DFT results

Formula	Space group	System	Functional	Remark	Result	lab value
silver zinc tin sulfide (Ag2ZnSnS4)	Pc, monoclinic	-	LDA	doubtful: it includes the strain energy of another functional's geometry	formation energy per atom -0.42 eV/atom	-
Ba2 Br1 H2 I1	P4mm, tetragonal	-	PBEsol	-	softest optical mode frequency at q = 0 (negative if unstable) 56.16 cm⁻¹; one-third of the trace of the high-frequency dielectric tensor 4.448; static refractive index n(0) averaged over directions 2.109; signed birefringence (nε − nω) -0.010	-
CdI2-type silicon disulfide	P-3m1, trigonal	+0.5% uniaxial strain along [11-20]	BEEF-vdW	-	volume 19.7 Å3/atom	unstrained SiS2 (I-42d): volume = 21.34 Å³/atom (diffraction)
BeCdGeO4	I-4	-	MACE-MPA-0+D3(BJ) (machine-learned potential)	-	elastic tensor component C44 55.31 GPa; Hill-averaged Poisson ratio 0.289; longitudinal sound velocity vl (polycrystalline) 5.608 km s⁻¹; polycrystalline shear wave velocity 3.054 km s⁻¹; ΘD (elastic) 440.1 K	-